Computed values

| formula | space group | case | functional | remark | result | experiment |
|---|---|---|---|---|---|---|
| Cl2H4P2 | P-1 | - | r2SCAN+D4 | - | formation energy per atom -0.31 eV atom⁻¹ | - |
| ordered Cs0.5Na0.5LaO2 | P21/m | - | r2SCAN+rVV10 | - | bulk modulus B0 68 GPa | - |
| MnTi(BO3)2 | R-3 | element: Mn | PBEsol+U+V (U and V by linear response) | - | largest magnetic moment on any atom calculated with PBEsol+U+V 4.33 Bohr magnetons | - |
| Al2CuGa2Ni5 | R-3m | non-spin-polarized | r2SCAN meta-GGA | - | rigidity modulus 52 GPa; E 142 GPa | - |
| Cs2NaS4V | Fddd | - | r2SCAN+rVV10 | the crystal is unstable | decomposition energy for release of solid S 0.21 eV per S atom | - |
| mercury gallium selenide (HgGa2Se4) | I-42m | - | an optimally tuned hybrid with spin-orbit coupling | - | calculated band gap Eg 1.83 eV | HgGa2Se4 (I-4): band gap = 1.95 eV |
| LiNa5O7Si2 | P1 | - | r2SCAN meta-GGA | - | formation energy per atom -2.39 eV atom⁻¹ | - |
| BrLuS | P21/c | - | r2SCAN meta-GGA | - | calculated density 6.44 g/cc; energy above the convex hull of competing phases 75 meV per atom; E_coh 5.03 eV atom⁻¹ | BrLuS (FeOCl type, Pmmn): density = 5.67 g/cm³ (X-ray density) |
| sodium cobalt phosphate (NaCoPO4) | P21 | - | DFT (PBE) | - | largest atom-resolved magnetic moment 2.36 Bohr magnetons; saturation magnetization 0.00 T; FM stabilisation energy against the most favourable competing order -1 meV per magnetic atom | - |
| MnSe | Pm-3n | - | r2SCAN meta-GGA | - | V/N 22.0 Å³ per atom | MnSe (P63mc): volume = 24.70 Å³/atom (diffraction) |
| RbAu3Se2 | P-3m1 | - | DFT (PBE) | - | V/N 32.1 Å³ per atom | volume = 28.17 Å³/atom (diffraction) |
| AuN2O4Tl | P-1 | - | r2SCAN meta-GGA | - | calculated density 6.07 g/cc; E_coh 3.58 eV atom⁻¹ | - |
| B6BeZr | Fm-3m | - | DFT (PBE) | - | V/N 17.0 Å³ per atom | - |
| Br6MnRu | R3 | - | HSE06 hybrid DFT | - | HSE06 band gap 0.99 eV | - |
| CoMoOs2 | Cmcm | - | r2SCAN meta-GGA | - | magnetic moment 0.00 Bohr magnetons per atom | - |
| EuF3Li | Pm-3m | - | HSE06 hybrid DFT | - | HSE06 band gap 3.48 eV | - |